Computed values

tetragonal CoFe₃ [P4/mmm], under biaxial strain of +1.5% in the (001) plane, other dimensions fixed
functional: GGA-PBE
D(E) averaged from about 0.2 eV below to about 0.2 eV above EF: 0.588 states/eV per atom
mean Fermi speed: 3.403 10⁵ m/s
degree of spin polarisation around EF: -5.40 %
max. atomic spin moment ms: 2.629 μB

3C-SiC [F-43m]
functional: PET-OMAD-S (machine-learned potential)
atomic volume: 10.3 Å³ per atom
observed: volume = 10.35 Å³/atom (diffraction)

wurtzite InAs [P63mc]
functional: PET-OMAD-S (machine-learned potential)
compression modulus: 52 GPa
observed: InAs (zincblende, F-43m): bulk modulus = 60 GPa

cubic PtIrSi [F4̄3m], with the lattice vectors of PtNiSi
functional: LAK
D(E) averaged from about 0.2 eV below to about 0.2 eV above EF: 0.258 states/eV per atom
mean Fermi speed: 11.74 10⁵ m/s

orthorhombic HfV₂O₆ [C222], opposite spins on successive (110) layers
functional: GGA-PBE
magnetic moment: 0.00 Bohr magnetons per atom

monoclinic TaNb₅N₆ [C2/m]
functional: DFT-LDA
atomic volume: 10.5 Å³ per atom

HfTiMo2S8 [C2/m]
functional: PET-MAD-S 1.6 (machine-learned potential)
modulus of rigidity (Hill average): 36.39 GPa
Hill Young's modulus EH: 88.41 GPa
Voigt-Reuss-Hill Poisson ratio ν_VRH: 0.215
polycrystalline longitudinal sound velocity: 4.569 km/s
polycrystalline shear wave velocity: 2.753 km/s
θD from the mean sound velocity: 337.0 K

rhombohedral Ba₂NiTeO₆ [R3̄m]
functional: PBE+U
max. atomic spin moment ms: 1.770 μB

rhombohedral Li₂NbAsO₆ [R3], -1.5% axial strain in the [0001] direction
functional: GGA-PBEsol
unit-cell edge length a: 5.055 Å
unit-cell parameter c: 13.77 Å
density: 4.542 g/cm³
avg. NN distance rNN: 1.902 Å
shortest Nb nearest-neighbour distance: 1.914 Å
longest Nb bond length in the first coordination shell: 2.084 Å

rock-salt SnTe [Fm3̄m]
functional: r2SCAN meta-GGA
polycrystalline longitudinal sound velocity: 3.673 km/s
polycrystalline shear wave velocity: 2.208 km/s
θD from the mean sound velocity: 228.2 K
observed: longitudinal speed of sound = 3.23 km/s (298 K), transverse speed of sound = 1838 m/s, Debye temperature = 150 K (rock salt, 300 K)

fluorite-type MgF₂
functional: RPBE
minimum optical phonon frequency ω_min at the Γ point (imaginary modes negative): 210.7 cm-1

diamond-cubic Ge
functional: GGA-PBE
modulus of rigidity (Hill average): 44.70 GPa
Hill Young's modulus EH: 107.2 GPa
C11: 104.2 GPa
C12: 37.06 GPa
C44: 54.15 GPa
Voigt-Reuss-Hill Poisson ratio ν_VRH: 0.199
observed: shear modulus = 54.8 GPa, Young's modulus = 133 GPa (polycrystal, 298 K), C11 = 131.5 GPa (298 K), C12 = 48.26 GPa (diamond, single crystal, 298 K, adiabatic), C44 = 66.8 GPa (diamond cubic, single crystal, 298 K, n-type, 45 ohm cm), Poisson's ratio = 0.278 (cubic)